Task: estimate the r2SCAN+D4 result for AlTeI7 [P-1].
Answer: volume 43 Å³/atom
Measurements on AlTeI7 (Pc) find a volume of 45.50 Å³/atom (diffraction).

Q: What does DFT-r2SCAN give for AgK<sub>2</sub>H<sub>3</sub> [No. 64]?
A: The volume is 19 Å³/atom.

Q: What does r2SCAN+rVV10 give for inverse spinel Mn<sub>2</sub>NiO<sub>4</sub> [No. 74]?
A: The volume is 10 Å³/atom.
As measured, Mn2NiO4 (Fd-3m) has a volume of 10.77 Å³/atom (diffraction).

Q: What does DFT-PBE give for Ti<sub>2</sub>PS [No. 194]?
A: The volume is 15 Å³/atom.

Task: estimate the HSEsol result for HgKP [No. 194].
Answer: volume 27 Å³/atom

Task: estimate the r2SCAN+rVV10 result for InZnYTe<sub>3</sub> [No. 63].
Answer: volume 31 Å³/atom

Task: estimate the DFT-r2SCAN result for chalcopyrite AlCuSe<sub>2</sub>.
Answer: volume 22 Å³/atom
In the lab, AlCuSe2 (I-42d) shows a volume of 21.54 Å³/atom (diffraction).

Task: estimate the DFT-r2SCAN result for AlRh<sub>4</sub>Mn<sub>2</sub>Sb [No. 123].
Answer: volume 14 Å³/atom